Mg3Zn2O5 in R-3m, -3% biaxial strain in the (0001) plane | DFT-PBE | directionally averaged hole effective mass (harmonic mean): 1.158 m_e | E_strain: 20.20 meV/atom | average of the two in-plane principal stresses (tension taken as positive): -11.49 GPa
PbSnSeTe in P4/mmm, ε_biax = -3% in the (001) plane | DFT (LDA) | E_strain: 27.33 meV/atom | average of the two in-plane principal stresses (tension taken as positive): -5.477 GPa
γ-InSe in R3m | HSE06@PBE | calculated band gap: 0.86 eV; vs observed: band gap 1.26 eV (γ, single crystal, 300 K, direct)
Co2Al13Cd in Amm2, ε_biax = -1% in the (001) plane | WC | atomic volume: 16.1 Å³ per atom
cotunnite-type calcium fluoride, uniaxially strained by -3% along [010] | DFT-PBEsol | calculated smallest valence-to-conduction band gap at the same k-point: 7.769 eV; vs observed: unstrained CaF2 (fluorite, Fm-3m): smallest direct gap 11.7 eV (single crystal, Γ15-Γ1 interband transition, above exciton peak, reflection spectra)
zinc-blende boron phosphide in F-43m | GFN1-xTB (tight binding) | GH: 135.0 GPa | E_Hill: 317.3 GPa | second-order elastic constant C11: 304.4 GPa | second-order elastic constant C12: 91.95 GPa | second-order elastic constant C44: 158.4 GPa | Poisson's ratio (Voigt–Reuss–Hill average): 0.175; vs observed: shear modulus 136 GPa, Young's modulus 362 GPa (polycrystal, nanoindentation), C11 315 GPa (293 K), C12 83 GPa (single crystal, picosecond interferometry at room temperature), C44 160 GPa (293 K), Poisson's ratio 0.19
Sr2H2ClBr in P4mm, under +2.25% shear between [110] and [001] | SevenNet-l3i5 (machine-learned potential) | E_strain: 0.697 meV/atom | shear stress: 0.464 GPa
Cs2SiF6 in Fm-3m, +1% uniaxial strain along [111] | DFT-PBEsol | unit-cell parameter a: 8.862 Å | mass density: 3.893 g/cm3 | average nearest-neighbor distance: 2.031 Å | minimum first-shell distance around F: 1.708 Å | longest F–neighbour distance in the first coordination sphere: 1.708 Å | ⟨ε⊥⟩: -0.318 %; vs observed: unstrained Cs2SiF6 (Fm-3m): a = 8.895 Å (powder, Debye-Scherrer X-ray diffraction)